- tetragonal Hf<sub>4</sub>SnGeSi<sub>2</sub>O<sub>16</sub> in #115, under uniaxial strain of -0.8% in the [001] direction: DFT-PBEsol calculated energy band gap 3.74 eV
- orthorhombic Cd<sub>4</sub>STe<sub>2</sub>Se in #25: DFT (LDA) calculated minimum direct band gap 0.372 eV
- orthorhombic BaTeSe in #69: vdW-DF m<sub>e</sub>* 0.42 m₀
- cubic Sr in #229: revPBE incompressibility 11 GPa [experimental value: Sr (Fm-3m): bulk modulus 11.6 GPa (298 K, isothermal)]
- tetragonal Co2HoAs2 in P4/nmm, No. 129: DFT-PBE cell parameter a 4.082 Å, cell length c 9.378 Å
- rhombohedral Al<sub>2</sub>AsSb in #160: PBE+D3(BJ) incompressibility 61 GPa
- orthorhombic titanium silicide TiSi in #65: r2SCAN+rVV10 average volume per atom 14.4 Å^3/atom
- trigonal magnesium zinc oxide MgZn<sub>5</sub>O<sub>6</sub> in #156, (0001) plane strained biaxially by -1%: DFT-PBEsol strain energy per atom 1.722 meV per atom, average in-plane normal stress (+ tensile, − compressive) -2.183 GPa
- rhombohedral In<sub>4</sub>C<sub>2</sub>TeSe in #160: DFT-HSE06 calculated minimum direct band gap 0.229 eV
- tetragonal Mg<sub>2</sub>SnSiN<sub>4</sub> in #82: HSE06@PBE calculated minimum direct band gap 3.687 eV
- monoclinic tungsten aluminum boride WAlB<sub>3</sub> in #8: SevenNet-0 (machine-learned potential) frequency of the lowest Γ-point optical mode (negative values denote imaginary frequencies) 178.1 cm^-1
- trigonal SrBiSbO<sub>6</sub> in #149, pressure: 20 GPa: DFT-r2SCAN frequency of the lowest Γ-point optical mode (negative values denote imaginary frequencies) 11.50 cm^-1, orientationally averaged electronic relative permittivity ε<sub>r</sub>,∞ 3.797, isotropically averaged refractive index n(λ → ∞) 1.949, optical birefringence (extraordinary minus ordinary) -0.207
- trigonal gallium aluminum arsenide GaAlAs<sub>2</sub> in #164: DFT-r2SCAN (remark: doubtful) frequency of the lowest Γ-point optical mode (negative values denote imaginary frequencies) 73.96 cm^-1
- HfSiO4 in P-6m2, +2% biaxial strain in the (10-10) plane: SevenNet-0 (machine-learned potential) average volume per atom 23.6 Å^3/atom [experimental value: unstrained HfSiO4 (I41/amd): volume 10.73 Å³/atom (diffraction)]
- Ag2LaNdO4 in I-4m2, on the lattice of Na2LaNdO4: DFT-PBEsol net magnetic moment μ 0.36 μB per atom
- orthorhombic ZrSiO<sub>4</sub> in #65, same cell size and shape as GeSiO<sub>4</sub>: rigid-ion Morse (force field) frequency of the lowest Γ-point optical mode (negative values denote imaginary frequencies) -158.0 cm^-1
- Al2NP in P3m1: DFT-PBE frequency of the lowest Γ-point optical mode (negative values denote imaginary frequencies) 146.2 cm^-1
- Mo3ReS8 in P-6m2, -3% biaxial strain in the (0001) plane: PBE+D3(BJ) cell parameter a 3.053 Å, cell length c 24.47 Å, mass density 6.142 g/cm3, average distance from each atom to its closest neighbor 2.387 Å, minimum distance from Mo to its nearest neighbors 2.381 Å, maximum first-shell bond length around molybdenum 2.382 Å
- cubic calcium gold arsenide Ca<sub>2</sub>AuAs in #225, (110) plane strained biaxially by +3%: DFT-PBEsol frequency of the lowest Γ-point optical mode (negative values denote imaginary frequencies) 42.42 cm^-1
- rhombohedral Zn<sub>7</sub>S<sub>4</sub>Se<sub>3</sub> in #160, (0001) plane strained biaxially by -2.4%: Stillinger-Weber (force field) average volume per atom 20.6 Å^3/atom
- orthorhombic Al<sub>2</sub>TeO<sub>6</sub> in #65: HSE06@PBE calculated energy band gap 2.17 eV
- NaFeO2 in R-3m, spins ferromagnetic: WC net magnetic moment μ 0.25 μB per atom
- rhombohedral potassium bismuth oxide KBiO<sub>2</sub> in #166: DFT-PBEsol hole conductivity effective mass (directional harmonic mean) 2.101 m₀
- orthorhombic Mg<sub>14</sub>SiBi in #38, (001) plane strained biaxially by -0.75%: PET-OMAD-S (machine-learned potential) strain energy per atom 0.557 meV per atom, average in-plane normal stress (+ tensile, − compressive) -0.531 GPa
- trigonal Ga<sub>2</sub>BAl<sub>3</sub>N<sub>6</sub> in #157, (0001) plane strained biaxially by +2%: DFT (LDA) m<sub>e</sub>* 0.29 m₀
- tantalum tin telluride TaSnTe<sub>4</sub>, nanosheet, biaxial in-plane strain ε = +2%: PET-OMAD-S (machine-learned potential) frequency of the lowest Γ-point optical mode (negative values denote imaginary frequencies) 17.23 cm^-1
- cubic indium oxide In<sub>2</sub>O in #224: DFT-PBE (remark: doubtful) mass density 6.001 g/cm3 [experimental value: In2O (phase not stated): density 6.99 g/cm³]
- rock-salt ZrN in #225, uniaxial strain ∥ [111]: +3%, transverse dimensions constant: DFT-PBEsol electronic density of states near the Fermi level (within about 0.2 eV) 0.334 states/eV per atom, ⟨v<sub>F</sub>⟩ 9.902 10⁵ m/s, strain energy per atom 13.89 meV per atom, uniaxial normal stress (compression negative) 12.38 GPa
- Cr3Si-type Nb<sub>3</sub>Pt, +3% biaxial (111) strain at constant perpendicular cell length: DFT-r2SCAN electronic density of states near the Fermi level (within about 0.2 eV) 1.241 states/eV per atom, strain energy per atom 41.66 meV per atom, average in-plane normal stress (+ tensile, − compressive) 12.44 GPa
- tetragonal Pd<sub>3</sub>Ni<sub>4</sub>Ge<sub>4</sub>Si in #107, (001) plane strained biaxially by +2%: DFT-r2SCAN average volume per atom 14.0 Å^3/atom
- orthorhombic Fe-Pt-Pd-Ni compound Fe<sub>3</sub>PtPd<sub>4</sub>Ni<sub>4</sub> in #25, sheared by +0.75% between the [100] and [010] axes: DFT-PBE net magnetic moment μ 1.12 μB per atom
- cubic LaPbAlNbO<sub>6</sub> in #216: MACE-MPA-0 (machine-learned potential) average volume per atom 12.4 Å^3/atom